Simulation summary

r²SCAN+rVV10 run on chlorine oxytrifluoride (space group P1̄) finished: formation energy = -0.58 eV per atom
DFT-r2SCAN run on Ti₂H₅ (space group R3̄m) finished: formation energy = -0.37 eV per atom
r²SCAN+rVV10 run on Li₆SiAs (space group P6̄m2) finished: formation energy = -0.47 eV per atom
DFT-PBEsol run on InPdY₂ (space group Fm3̄m) finished: formation energy = -0.64 eV per atom
r²SCAN+rVV10 run on CaTh2S3 (space group I4/mmm) finished: formation energy = -2.17 eV per atom
DFT-r2SCAN run on Ru₃Nb₂Sc (space group P3̄m1) finished: formation energy = -0.47 eV per atom
DFT-r2SCAN run on LaBeO₄B (space group P2₁/c) finished: formation energy = -3.15 eV per atom
DFT-r2SCAN run on Al₂Ga (space group R3̄m) finished: formation energy = 0.03 eV per atom
rev-vdW-DF2 run on SnCaI₄ (space group Pmm2) finished: formation energy = -1.04 eV per atom
r²SCAN+U run on CrGaO₃ (space group R3c) finished: formation energy = -2.26 eV per atom
r²SCAN+rVV10 run on K₂S₂O₅ (space group P2₁/m) finished: formation energy = -1.73 eV per atom; vs observed: formation enthalpy = -1517.5 kJ/mol (K0_1 type, 298 K)
r²SCAN+D4 run on platinous iodide (space group P2₁/c) finished: formation energy = -0.14 eV per atom; vs observed: PtI2 (phase not stated): formation enthalpy = -17.15 kJ/mol (298 K)
DFT-r2SCAN run on Sr4YbS5 (space group I4/m) finished: formation energy = -2.44 eV per atom
DFT-r2SCAN run on GaAuHf (space group P6₃mc) finished: formation energy = -0.59 eV per atom
r²SCAN+rVV10 run on VZn₂N₃ (space group Cmc2₁) finished: formation energy = -0.64 eV per atom
r²SCAN+rVV10 run on WSi₂P₄ (space group P6₃/mmc) finished: formation energy = -0.30 eV per atom
r²SCAN+rVV10 run on TaInOF₄ (space group C2) finished: formation energy = -2.98 eV per atom
DFT-r2SCAN run on CdAu₂Rb₂ (space group P4/mbm) finished: formation energy = -0.21 eV per atom
r²SCAN+D4 run on CdSb₂S₃Br₂ (space group P2₁/m) finished: formation energy = -0.57 eV per atom
DFT-r2SCAN run on NiMgF₄ (space group Cmmm) finished: formation energy = -3.04 eV per atom
r²SCAN+rVV10 run on Hg₂Li₂Te₃ (space group I4̄m2) finished: formation energy = -0.53 eV per atom
DFT-r2SCAN run on Nb4NiP (space group P4/nbm) finished: formation energy = -0.60 eV per atom
DFT-r2SCAN run on orthorhombic perovskite strontium hafnium oxide (space group Pnma) finished: formation energy = -3.65 eV per atom; vs observed: formation enthalpy = -1784 kJ/mol, or -3.697 eV/atom (298 K, Kubaschewski's thermochemical tables)
r²SCAN+rVV10 run on Ge₇SiAs₈Se₈ (space group Fdd2) finished: formation energy = -0.22 eV per atom